Simulation summary

crystal & symmetry & case & method & remark & result & measured \\
\hline
InSe & - & two-dimensional crystal, biaxially strained in plane by -1% & PBE & without LO-TO splitting & highest-frequency Γ mode without LO–TO splitting 220 cm⁻¹ & - \\
FeLiP2O7 & P2_1, no. 4 & spin-paired calculation & PBE & - & volume 11.4 Å3/atom & FeLiP2O7 (P21): volume 11.51 Å³/atom (diffraction) \\
RuPbO3 & Pm-3m, no. 221 & 2.5 GPa & PBEsol & - & magnetic moment 0.23 Bohr magnetons per atom & - \\
2H-MnBaO3 & P6_3/mmc, no. 194 & - & PBE & not the ground state & maximum site-projected spin moment 2.814 Bohr magnetons & ordered moment 1.31 μB (for Mn, 1.7 K, neutron powder diffraction) \\
cubic perovskite SnPbO3 & Pm-3m, no. 221 & - & r2SCAN & - & E_f -1.55 eV/atom & - \\
B8 MgTe & - & biaxial ε_∥ = +1%, (10-10) plane & GW (G0W0@PBE) & - & calculated direct gap E_g,dir 3.016 eV & unstrained MgTe (F-43m): band gap 3.6 eV \\
TaHfN2 & Amm2, no. 38 & uniaxially strained by +2% along [001] & PBEsol & - & a 5.455 Å; lattice parameter b 9.042 Å; lattice parameter c 5.352 Å; crystal density 14.62 g/cm³; average distance from each atom to its closest neighbor 2.204 Å; minimum first-shell distance around Hf 2.217 Å & - \\
Al3CoTaTi & Amm2, no. 38 & biaxial ε_∥ = +2.25%, (010) plane & r2SCAN & - & longest Ta–neighbour distance in the first coordination sphere 3.056 Å; lattice strain perpendicular to the (010) planes -2.196 % & - \\
ZnNaHCl2 & Pmmm, no. 47 & 10 GPa & PBE & - & harmonic mean of the directional hole effective masses 1.020 mₑ & - \\
trigonal Te & P3_221, no. 154 & uniaxially strained by +0.8% along [11-20] & PBE+D3(BJ) & - & E_strain 0.181 meV per atom; tension-positive uniaxial stress 0.238 GPa & - \\
CuCoTi2 & P4mm, no. 99 & - & PBE & - & volume 13.9 Å3/atom & - \\
double perovskite TiLa2MgO6 & - & shear strain of +1.5% between the [010] and [100] directions & LDA & - & average electron effective mass 2.09 mₑ & - \\
Eu2OSe & R-3m, no. 166 & - & SevenNet-0 (machine-learned potential) & - & min. optical phonon freq. at Γ (imag. as negative) 62.56 cm⁻¹ & - \\
CdAg & Pm-3m, no. 221 & - & SCAN & - & C44 55.88 GPa & - \\
SiS2 & P2_1/c, no. 14 & - & PBE+D3(BJ) & - & E_f -0.75 eV/atom & SiS2 (Ibam): formation enthalpy -250 kJ/mol (298 K, thermochemical tables) \\
PtNi & R-3m, no. 166 & - & PBEsol & - & magnetic moment 0.50 Bohr magnetons per atom & PtNi (disordered, Fm-3m): saturation moment per atom 0.25 μB (disordered, vibrating sample magnetometer) \\
PdPt2Fe6Mn & P4mm, no. 99 & uniaxially strained by -0.5% along [001] & PBEsol & - & volume 12.3 Å3/atom & - \\
InGaN2 & R3m & - & revPBE+D3 & - & volume 13.8 Å3/atom & - \\
1T-SnSe2 & - & - & PBE+D3(BJ) & - & calculated direct gap E_g,dir 0.824 eV & smallest direct gap 1.97 eV (CdI2 type, single crystal, 77 K, allowed direct transitions, optical absorption edge) \\
Mo6AlSn & Pm-3 & - & PET-MAD-S 1.6 (machine-learned potential) & without LO-TO splitting & highest-frequency Γ mode without LO–TO splitting 322 cm⁻¹ & - \\
Fe3Co2Pd5 & C2/m & +1.6% biaxial strain in the (100) plane, other dimensions held & LDA & - & magnetic moment 1.46 Bohr magnetons per atom & - \\
AlIn3O6 & R3, no. 146 & - & SevenNet-l3i5+D3(BJ) (machine-learned potential) & - & C44 70.53 GPa; isotropic Poisson ratio (VRH) 0.311; polycrystalline longitudinal sound velocity 6.389 km s⁻¹; transverse elastic wave velocity in the polycrystal 3.349 km s⁻¹; Debye temperature from elastic constants 490.7 K & - \\
Mo4Te3S5 & Cm, no. 8 & biaxial ε_∥ = -0.5%, (100) plane & PBE+D3(BJ) & - & harmonic mean of the directional hole effective masses 1.924 mₑ; E_strain 0.778 meV per atom; average in-plane normal stress (+ tensile, − compressive) -1.109 GPa & - \\
HgZnSe2 & P63mc & - & Stillinger-Weber (force field) & - & C44 17.46 GPa; isotropic Poisson ratio (VRH) 0.331; polycrystalline longitudinal sound velocity 3.572 km s⁻¹; transverse elastic wave velocity in the polycrystal 1.795 km s⁻¹; Debye temperature from elastic constants 204.3 K & - \\